Calculated properties

r2SCAN + spin-orbit coupling predicts that C2HN3PbS (Pbca) has a valence-band spin splitting of 0.00 meV, a valence-band spin-splitting coefficient α of 0.00 eV Å, a SOC-induced conduction-band spin splitting of 0.00 meV and a conduction-band spin-splitting constant α of 0.00 eV Å.

r2SCAN meta-GGA predicts that Al12FeMn (Amm2, No. 38) has a Mn 3d orbital occupancy per atom of 6.3, an occupied Mn 3d band centre relative to EF of -1.75 eV, a Fe 3d orbital occupancy per atom of 7.2, an occupied Fe 3d band centre relative to EF of -1.89 eV, an Al 3p orbital occupancy per atom of 2.1 and an occupied Al 3p band centre relative to EF of -4.37 eV.

r2SCAN+rVV10 predicts that Cs2IrI2Br4 (I4/mmm) has a Br 4p orbital occupancy per atom of 5.4 and an occupied Br 4p band centre relative to EF of -2.10 eV.

r2SCAN meta-GGA predicts that Ag2In9Sr3 (Immm, No. 71) has a bulk resistivity times mean free path along the axis where the product is largest of 54.7 ×10⁻¹⁶ Ω m².

r2SCAN meta-GGA gives B4HfMg (Immm, No. 71) a mean atoms-in-molecules (AIM) charge on Mg of 1.68 e, a mean atoms-in-molecules (AIM) charge on Hf of 1.74 e and a mean atoms-in-molecules (AIM) charge on B of -0.85 e.

r2SCAN+rVV10 predicts that Ba2CeInSe5 (Cmc2_1, No. 36) has a mean energy of the filled indium 5s states measured from the valence band edge of -7.08 eV, an In 5p orbital occupancy per atom of 1.6, a Se 4p orbital occupancy per atom of 4.9 and a mean energy of the filled selenium 4p states measured from the valence band edge of -2.78 eV.

GW (G₀W₀@HSE06) gives B1 LuN a calculated minimum direct energy gap of 1.87 eV, a renormalisation factor Z at the valence-band maximum of 0.78, a QP renormalization factor Z_CBM of 0.82, a calculated band-gap energy (incl. SOC) of 1.10 eV and a calculated smallest same-k valence-to-conduction gap with SOC of 1.79 eV. Experimentally, it has a smallest direct gap of 1.6 eV (optical interband edge) and a band gap of 1.55 eV (rock-salt).

r2SCAN meta-GGA predicts that Fe2ScTi (P4/mmm, No. 123) has a CIELAB lightness L* of 75, a CIELAB a* of 3, a CIELAB b* of 2 and a metric chroma C*ab of 4.